First-principles data

GeZrO4 (P21/c) | rigid-ion Morse (force field) | volume 11 Å3/atom; vs experiment: GeZrO4 (I41/a): volume 10.41 Å³/atom (diffraction)
CoCu2 (I4/mmm) | revPBE | N(E) within ~0.2 eV of EF 0.797 states/eV per atom | Fermi velocity averaged over the Fermi surface 3.620 10⁵ m/s | spin polarization near the Fermi level -61.19 % | highest spin magnetic moment among all atomic sites 1.702 μB